{"compound": "Ge", "space_group": "P-3m1, No. 164", "system": "In on a lattice site, doped at 1 in 36, biaxially strained by -2% in the (0001) plane", "method": "DFT (PBEsol)", "remark": "doubtful: it includes the strain energy of another functional's geometry", "substitutional energy [eV]": 0.62}
{"compound": "WMo3Se8", "space_group": "P-6m2", "system": "neutral Mo-on-Se antisite (site 1 of 4), 36-atom cell", "method": "DFT (PBE)", "cell spin magnetic moment [μ_B]": 1.997, "largest on-site spin moment [μ_B]": 1.363}
{"compound": "GaAlSb₂ (gallium aluminum antimonide)", "space_group": "R3m, No. 160", "system": "(11-20)-oriented surface, 8.7 Å thick film", "method": "HSE06@PBE", "ionization energy [eV]": 4.94}
{"compound": "C54-TiSi₂(100) surface", "system": "6.0 Å thick film", "method": "DFT (PBEsol)", "average nearest-neighbor distance ⟨d_NN⟩ [angstrom]": 2.481, "separation of the film's two opposite outermost atomic planes [angstrom]": 4.701, "shortest interatomic distance [angstrom]": 2.449}
{"compound": "In2Ga2SSe3", "space_group": "Cm", "system": "sheet, 2 layers", "method": "r2SCAN+D3(BJ)", "directionally averaged hole effective mass (harmonic mean) [m_0]": 3.027}
{"compound": "SnSi₅ (tin silicide)", "space_group": "Pm, No. 6", "method": "GLLB-SC", "theoretical band gap E_g [eV]": 0.49}
{"compound": "Re3Te2Se2Br", "space_group": "P-1", "system": "sheet, 2 layers", "method": "PBE+D3(BJ)", "ionization energy [eV]": 5.72}
{"compound": "TiHfS₂Se₂", "space_group": "Pm, No. 6", "method": "PBE+D3(BJ)", "mean interlayer spacing ⟨d⟩ [angstrom]": 5.837}
{"compound": "ferroelectric orthorhombic HfO₂", "system": "Zr at the Hf position, 12.5% Zr-doped", "method": "DFT (PBE)", "a-axis length [angstrom]": 5.292, "lattice parameter b [angstrom]": 5.073, "c [angstrom]": 5.103, "average distance from the dopant site to its 7 nearest neighbors [angstrom]": 2.176, "volume change per atom [%]": 0.207}
{"compound": "ZnTe", "space_group": "F-43m", "system": "(110) surface, 8.5 Å film", "observed": "ionisation energy = 5.76 eV ((110) face)", "method": "DFT-LDA", "ionization energy [eV]": 5.30}
{"compound": "Ge₂Si", "space_group": "C2/m, No. 12", "system": "neutral antisite Ge on the Si sublattice (next to 2 Ge and 2 Si), supercell of 36 atoms, under silicon-rich conditions", "method": "DFT (PBEsol)", "formation energy E_f [eV]": -0.03}
{"compound": "monoclinic NaOH(010) surface", "space_group": "P2₁/m, No. 11", "system": "11.8 Å thick film", "method": "HSE06@PBE", "CBM depth below vacuum [eV]": 1.31}